Computed values

## w-BN, -3% equibiaxial strain in (10-10)
r²SCAN results
mean atomic volume: 5.6 Å^3/atom
lab value: unstrained BN (F-43m): volume 5.91 Å³/atom (diffraction)

## trigonal ordered Al0.25Ga0.75N (space group #156)
GFN1-xTB (tight binding) results
mean atomic volume: 12.8 Å^3/atom

## monoclinic Ti2NbN3 (space group #12)
r²SCAN results
mean atomic volume: 9.9 Å^3/atom

## CuPt-ordered In2AsSb (space group R3m)
GGA-PBE results
mean atomic volume: 33.5 Å^3/atom

## tetragonal ordered Mn3Sn0.5Ge0.5 (space group #123)
SevenNet-l3i5 (machine-learned potential) results
remark: not the ground state
mean atomic volume: 13.5 Å^3/atom

## TiMo2NiSi4 (space group Pm), -1% uniaxial strain along [100]
GGA-PBE results
mean atomic volume: 13.8 Å^3/atom

## monoclinic ordered TiSi0.75Ge0.25 (space group #10), uniaxial strain ∥ [001]: +1.6%
GGA-PBEsol results
mean atomic volume: 14.7 Å^3/atom

## tetragonal Ba2RuTaO6 (space group #123), +2% equibiaxial strain in (001)
PET-OMat-S (machine-learned potential) results
mean atomic volume: 14.2 Å^3/atom

## orthorhombic Co2Ni2BiAs3 (space group #25), pressurized to 20 GPa
GGA-PBEsol results
mean atomic volume: 13.3 Å^3/atom

## trigonal SbVS4 (space group #156), -2% equibiaxial strain in (0001)
PBE+D3(BJ) results
mean atomic volume: 19.3 Å^3/atom

## alpha-Zr (space group P63/mmc)
optB88-vdW results
mean atomic volume: 23.4 Å^3/atom
lab value: volume 23.28 Å³/atom (diffraction)

## tetragonal MnPtAs (space group #131)
rev-vdW-DF2 results
mean atomic volume: 18.1 Å^3/atom

## tetragonal CaPbRu2O6 (space group #121)
GGA-PBE results
mean atomic volume: 12.2 Å^3/atom

## orthorhombic Ti2Nb2CoRu3 (space group #69), -1.5% equibiaxial strain in (100)
GGA-PBEsol results
remark: doubtful
mean atomic volume: 14.4 Å^3/atom

## tetragonal Sr2TiFeO6 (space group #123)
GGA-PBEsol results
mean atomic volume: 11.2 Å^3/atom

## monoclinic In4AlGaPAs5 (space group #8)
revTPSS results
mean atomic volume: 26.1 Å^3/atom

## monoclinic MgBi2SnO6 (space group #8), pressurized to 2.5 GPa
PET-MAD-S 1.6 (machine-learned potential) results
mean atomic volume: 13.5 Å^3/atom

## hexagonal TaSi2
GGA-PBEsol results
mean atomic volume: 14.3 Å^3/atom
lab value: volume 14.47 Å³/atom (diffraction)

## tetragonal Ba3SnS5 (space group #140)
GGA-PBEsol results
mean atomic volume: 27.9 Å^3/atom

## Hf3Ge2 (space group P4/mbm), +2.4% uniaxial strain along [110]
PET-MAD-S 1.6 (machine-learned potential) results
mean atomic volume: 18.8 Å^3/atom

## lithium niobite (LiNbO2), +1% equibiaxial strain in (0001)
GGA-PBE results
mean atomic volume: 9.9 Å^3/atom
lab value: unstrained LiNbO2 (P63/mmc): volume 9.66 Å³/atom (diffraction)

## rhombohedral ordered K0.5Na0.5I (space group #166), +3% equibiaxial strain in (0001)
RPBE results
mean atomic volume: 45.7 Å^3/atom

## orthorhombic CoWP (space group #62), pressurized to 12 GPa
PET-MAD-S 1.6 (machine-learned potential) results
mean atomic volume: 11.5 Å^3/atom

## tetragonal Sr2HfRuO6 (space group #124)
GGA-PBE results
mean atomic volume: 13.2 Å^3/atom